First-principles data

We ran HSE06@PBE on a two-dimensional (2D) nanosheet of bismuth sulfide (uniaxial ε = +1.5% along the shortest lattice translation) and found that its theoretical electronic band gap is 1.64 eV.

We ran LDA on B4N3P (P3m1) (remark: doubtful: it includes the strain energy of another functional's geometry) and found that its ΔH_f is -0.92 eV per atom.

We ran PBE on ordered Ge0.75Sn0.25 (Cm, no. 8) and found that its avg. NN distance at the Sn site (4 neighbors) is 2.653 Å.

We ran PBEsol on nickel and found that its bulk modulus K is 231 GPa. In experiments on it, the bulk modulus is 186 GPa (300 K).

We ran PBE on ordered MgSn0.5Si0.5O3 (R3, no. 146) (-1.5% (0001) biaxial strain) and found that its E_strain is 6.647 meV per atom and its average in-plane stress (σ_xx + σ_yy)/2 (tensile > 0) is -6.678 GPa.

We ran PBE on EuIn2Si2 (P4mm, no. 99) (cell parameters taken from CaIn2Si2) and found that its total magnetic moment per atom is 1.37 μ_B/atom.

We ran PBEsol on ordered InGa0.5Al0.5O3 (Cm, no. 8) (+2.25% [100]/[010] shear strain) (remark: doubtful: the differences between the cells may be largely numerical noise or rounding) and found that its effective mass of electrons is 0.25 m₀.

We ran PBEsol on cubic perovskite lead metastannate (at a pressure of 7.5 GPa) and found that its average volume per atom is 12.9 Å3/atom. Experimentally, PbSnO3 (Fd-3m) at ambient pressure has a volume of 15.39 Å³/atom (diffraction).

We ran r2SCAN on ordered Hf0.6Zr0.4N (C2/m, no. 12) (-2% axial strain in the [100] direction) and found that its density of states N(E) averaged over approximately E_F ± 0.2 eV is 0.308 states/eV per atom, its E_strain is 4.946 meV per atom and its uniaxial normal stress (compression negative) is -6.945 GPa.

When cubic strontium titanate (Pm-3m, no. 221) is calculated with PBE, the theoretical minimum direct energy gap is 2.285 eV. Experimentally, it has a smallest direct gap of 3.74 eV (photoelectrolysis quantum efficiency).

When Hf2ZrC3 (Cmcm, no. 63) is calculated with rev-vdW-DF2 (remark: doubtful: it includes the strain energy of another functional's geometry), the total energy with respect to the I4/mmm-ordered phase is 0.357 meV per atom.

When a two-dimensional (2D) nanosheet of Bi2ScSbSe2Te4 (in-plane strain: +1.5%, biaxial) is calculated with PBE, the reciprocal of the direction-averaged inverse hole effective mass is 1.007 m₀, the E_strain is 2.951 meV per atom and the average in-plane stress (tensile positive) is 0.994 N/m.

We ran PBEsol on Cu2HOI (Pnma, no. 62) and found that its unit-cell edge length a is 10.69 Å, its cell length b is 4.956 Å, its c lattice constant is 6.478 Å, its density is 5.245 g/cm3, its average nearest-neighbor distance ⟨d_NN⟩ is 1.726 Å and its minimum first-shell distance around O is 0.983 Å.

We ran SevenNet-0 (machine-learned potential) on ordered Cs0.5Na0.5F (R-3m, no. 166) and found that its bulk modulus K is 26 GPa.

We ran PBE+U on NaBaCrF6 (P-31c) and found that its total magnetic moment per atom is 0.33 μ_B/atom.

When Hf3ZrSe5Te3 (Pm) (-1.5% biaxial strain in the (001) plane) is calculated with PBE+D3(BJ), the average volume per atom is 25.4 Å3/atom.

We ran HSE06@PBE on NaO3Cl (P21/m, no. 11) and found that its theoretical minimum direct energy gap is 6.813 eV.

When YGaO3 (R32, no. 155) (cell parameters taken from YAlO3) is calculated with r2SCAN, the lowest optical-branch frequency at the BZ center (negative for an imaginary mode) is 134.2 cm⁻¹.

We ran PBE on CsCl-type RbI (Pm-3m) (+2% biaxial strain in the (001) plane) and found that its E_strain is 3.510 meV per atom and its average in-plane stress (σ_xx + σ_yy)/2 (tensile > 0) is 0.584 GPa.

When ScTaO4 (Cmmm) (-2.4% biaxial strain in the (001) plane) is calculated with PBE0, the theoretical electronic band gap is 4.89 eV.

We ran WC on HgTe (P63/mmc) and found that its mean carrier speed at the Fermi energy is 2.496 10⁵ m/s.

We ran SevenNet-l3i5 (machine-learned potential) on TaMoCo4 (F-43m, no. 216) and found that its ΔH_f is -0.19 eV per atom.

When TaAl (P4/mmm) is calculated with MACE-MPA-0 (machine-learned potential), the stiffness matrix element C11 is 359.2 GPa, the stiffness matrix element C12 is 126.1 GPa, the stiffness matrix element C13 is 138.9 GPa, the stiffness matrix element C33 is 253.5 GPa and the stiffness matrix element C44 is 100.7 GPa.

When RuCo2NiSi4 (R-3m, no. 166) is calculated with PBEsol, the density of states N(E) averaged over approximately E_F ± 0.2 eV is 0.391 states/eV per atom.